CsMnBiCl₆ [No. 149] was studied in r2SCAN meta-GGA, where its highest spin magnetic moment among all atomic sites equals 4.578 μ_B.
Within HSE06 hybrid DFT, CsPO₂H₂ [No. 62] is found to have a lattice parameter a of 8.710 Å and a b of 6.675 Å. When CsPO2H2 (Pnma) is measured, a = 8.378, b = 6.627, c = 7.917 Å (298 K, diffraction, on the paper's own axes).